First-principles data

Formula & Symmetry & System & Functional & Result & experiment \\
\hline
A15 Mo3Al & Pm-3n & Bi substituting for Mo, 16.7% Bi & DFT (r2SCAN) & unit-cell edge length a 5.094 Å; doped-site bond distance d$_{avg}$, averaged over the 14 nearest neighbours 2.993 Å; change in average atomic volume 9.207 % & - \\
CaY$_2$Au$_2$CuIn$_3$ & Cm, No. 8 & - & DFT (r2SCAN) & unit-cell edge length a 7.752 Å; b-axis length 13.39 Å; lattice parameter c 3.860 Å & - \\
KErS$_2$ & R-3m, No. 166 & - & DFT-PBEsol & unit-cell edge length a 3.995 Å; lattice parameter c 21.51 Å & a = 3.994, c = 21.866 Å (296 K, diffraction) \\
Al$_8$PAs$_3$Sb$_4$ & R3m, No. 160 & Sn on the Sb site (Sn$_\text{Sb}$) (site 1 of 4), 8.33% Sn-doped & DFT (r2SCAN) & unit-cell edge length a 4.161 Å; lattice parameter c 82.50 Å; doped-site bond distance d$_{avg}$, averaged over the 4 nearest neighbours 2.603 Å; change in average atomic volume -0.028 % & - \\
Co$_5$NiCu$_4$ & P3m1, No. 156 & - & DFT (r2SCAN) & unit-cell edge length a 2.481 Å; lattice parameter c 20.76 Å & - \\
ZrWN & P4/nmm, No. 129 & P on the N site (P$_\text{N}$), on 1 of 8 sublattice sites & DFT (r2SCAN) & unit-cell edge length a 3.030 Å; lattice parameter c 9.765 Å; doped-site bond distance d$_{avg}$, averaged over the 6 nearest neighbours 2.428 Å; change in average atomic volume 3.198 % & - \\
FeCoAu$_4$ & Pm, No. 6 & - & DFT-PBEsol & unit-cell edge length a 3.785 Å; b-axis length 4.055 Å; lattice parameter c 6.268 Å; calculated density 16.35 g/cm³; mean nearest-neighbour distance 2.626 Å; average nearest-neighbor distance around Au (CN = 12) 2.805 Å & - \\
Ba$_2$CuGa$_3$Al$_4$ & C222, No. 21 & Pb on the Ga site (Pb$_\text{Ga}$) (5-fold site), on 1 of 9 sublattice sites & DFT (r2SCAN) & unit-cell edge length a 6.363 Å; b-axis length 6.376 Å; lattice parameter c 11.14 Å; doped-site bond distance d$_{avg}$, averaged over the 5 nearest neighbours 2.927 Å; change in average atomic volume 2.142 % & - \\